First-principles data

Experiment gives GeFe2O4 (Fd-3m) at ambient pressure a volume of 10.63 Å³/atom (diffraction). When brunogeierite (GeFe₂O₄) (at 12 GPa) is calculated with r²SCAN, the atomic volume is 10 A^3/atom.
We ran PET-MAD-S 1.6 (machine-learned potential) on YScIn2N4 (R-3m) (R-3m order with 33% unlike pairs) and found that its atomic volume is 13 A^3/atom.